Computed values

formula; space group; system; theory; result; experiment
W2CO; P-6m2, No. 187; -; r²SCAN; "density of electronic states g(E) within roughly 0.2 eV on either side of the Fermi level 0.477 states/eV per atom; avg. Fermi velocity vF 5.648 10⁵ m/s"; -
ZrN; P6_3/mmc, No. 194; under uniaxial strain of -2% in the [1-100] direction; SevenNet-l3i5 (machine-learned potential); "strain energy 5.294 meV per atom; uniaxial stress (tension positive) -6.898 GPa"; -
TiPtSe2Te2; -; nanosheet, uniaxial strain εxx = +4%, x ∥ shortest lattice vector; GGA-PBEsol; "density of electronic states g(E) within roughly 0.2 eV on either side of the Fermi level 0.253 states/eV per atom; strain energy 7.860 meV per atom; 2D uniaxial stress σ (positive in tension) 1.884 N/m"; -
4H-ZnS; -; -1.5% (0001) biaxial strain; GGA-PBEsol; volume per atom 18.9 A^3/atom; unstrained ZnS (4-layer polytype, P63mc): volume = 19.81 Å³/atom (diffraction)
Ag3Cu3Sn2; Pm, No. 6; -1% (001) biaxial strain; PET-OMAD-S (machine-learned potential); volume per atom 15.9 A^3/atom; -
Ag3In2Sn; P4/mmm, No. 123; under uniaxial strain of +1.5% in the [100] direction; MACE-MPA-0 (machine-learned potential); volume per atom 21.7 A^3/atom; -
Fe4CoNi; Amm2, No. 38; -; MEAM (force field); lowest optical-branch frequency at the BZ center (negative for an imaginary mode) 67.16 cm⁻¹; -
W10GeSi5; Fmm2, No. 42; -; r2SCAN+rVV10; density of electronic states g(E) within roughly 0.4 eV on either side of the Fermi level 0.523 states/eV per atom; -
AuBiSe2; P3m1, No. 156; at p = 8 GPa; GGA-PBEsol; "unit-cell edge length a 3.670 angstrom; ρ 10.81 g/cm³; average nearest-neighbour interatomic distance 2.742 angstrom; min. Bi–1NN distance 2.877 angstrom; maximum first-shell Bi–neighbour separation r_max 2.887 angstrom; volume change -24.43 %"; -
Ba3La2Bi3; P-4m2, No. 115; -; PET-OMAD-S (machine-learned potential); volume per atom 38.4 A^3/atom; -
Sc5InN6; P2/m; -; WC; me* 0.26 m_e; -
Ni6GaSn; P-6m2, No. 187; +2.4% (0001) biaxial strain; GGA-PBE; "strain energy 11.58 meV per atom; average in-plane stress (tensile positive) 6.379 GPa"; -